Calculated properties

According to PBEsol, V₂ZrSi₂ (#139) has an atomic volume of 14.9 Å3/atom. According to rev-vdW-DF2, B₆N₅P (#189) (at 6 GPa) has an atomic volume of 8.9 Å3/atom. At the PET-MAD-S 1.6 (machine-learned potential) level, TaMo₃As₄ (#187) (remark: without LO-TO splitting) shows a highest optical phonon frequency at Γ of 270 cm^-1. According to CHGNet 0.3.0 (machine-learned potential), Ba₂FeTaO₆ (#225) has an atomic volume of 13.8 Å3/atom. According to PBEsol, Zn₈S₅Se₃ (#156) (-2% biaxial strain parallel to (0001)) has a calculated band gap of 1.36 eV. At the GFN1-xTB (tight binding) level, Mo₆SnS₈ (#148) (+1.6% biaxial strain parallel to (101̄0)) shows an atomic volume of 19.1 Å3/atom. In the lab, unstrained Mo6SnS8 (R-3) shows a volume of 18.54 Å³/atom (diffraction). According to PBEsol, ZnSnO₃ (#12) ([010] axis strained uniaxially by -1%) has a me* of 0.17 m_e. At the PBE0@PBE level, MgZnO₂ (#8) ([100] axis strained uniaxially by +1.5%) shows a calculated band gap of 4.30 eV. Experimentally, Mg0.5Zn0.5O (alloy) has a band gap of 4.5 eV (film). At the PET-OMAD-S (machine-learned potential) level, InGaO₃ (#161) shows an atomic volume of 11.1 Å3/atom. In experiments on InGaO3 (P63/mmc), the volume is 11.42 Å³/atom (diffraction). According to PBE, AgCu₂Al (#216) (at 3 GPa) has a DOS within ~0.2 eV of EF of 0.268 states/eV per atom and a mean Fermi velocity ⟨vF⟩ of 12.41 10⁵ m/s. At the PW91 level, HfVN₂F₂ (#6) shows a net magnetic moment μ of 0.17 μB per atom. According to PBEsol, HgZn₃S₃Se (#156) ([11̄00] axis strained uniaxially by +1%) has a directionally averaged hole effective mass (harmonic mean) of 0.322 m_e, a total energy per atom referenced to zero strain of 0.377 meV atom⁻¹ and a uniaxial stress σ (positive in tension) of 0.707 GPa. At the PBEsol level, Ti2V2Mn2FeCo (P4mm) (-2% uniaxial strain along [001]) shows a mean strain normal to the load axis of 0.499 %. At the rigid-ion Morse (force field) level, BaTiSi₃O₉ (#188) (+0.5% biaxial strain parallel to (101̄0)) shows an atomic volume of 13.9 Å3/atom. When unstrained BaTiSi3O9 (P-6c2) is measured, the volume is 13.31 Å³/atom (diffraction). At the PBE level, LuTaO₄ (#5) shows an enthalpy of formation of -3.15 eV atom⁻¹. At the PBEsol level, WCoAl₂ (#123) (remark: without LO-TO splitting) shows a highest optical phonon frequency at Γ of 377 cm^-1. At the r²SCAN level, NbW2Mo3C6 (P3m1) (+1.5% uniaxial strain along [11-20]) shows a DOS within ~0.4 eV of EF of 0.271 states/eV per atom, a total energy per atom referenced to zero strain of 3.420 meV atom⁻¹ and a uniaxial stress σ (positive in tension) of 7.081 GPa. According to PBEsol, TiPtSi (Pnma) (+3% biaxial strain in the (001) plane, other dimensions held) has a mean NN distance of 2.497 Å, a distance from titanium to the closest atom in its first coordination shell of 2.661 Å and a distance from titanium to the furthest atom in its first coordination sphere of 3.422 Å. At the PBE0 level, ScBi₂FeO₆ (#146) shows a net magnetic moment μ of 0.50 μB per atom. According to PBE, SrAl₂PbO₆ (#123) (at 6 GPa) has a DOS within ~0.2 eV of EF of 0.467 states/eV per atom. According to PBEsol, WMoAsP (Pmm2) has a DOS within ~0.4 eV of EF of 0.475 states/eV per atom. At the r²SCAN level, Pt₂SeTe₃ (#6) shows an a of 5.531 Å, a b of 3.974 Å, a c of 6.869 Å, a mass per unit volume of 9.370 g/cc, a mean NN distance of 2.631 Å and a β (conventional cell) of 90.37 °. According to rev-vdW-DF2, PbSnSSe (#38) ([100] axis strained uniaxially by -3%) has a total energy per atom referenced to zero strain of 4.199 meV atom⁻¹ and a uniaxial stress σ (positive in tension) of -1.678 GPa. At the rVV10 level, Cd₃Sn₂MgO₆ (#99) (at 6 GPa) (remark: doubtful) shows a distance from cadmium to the furthest atom in its first coordination sphere of 2.269 Å.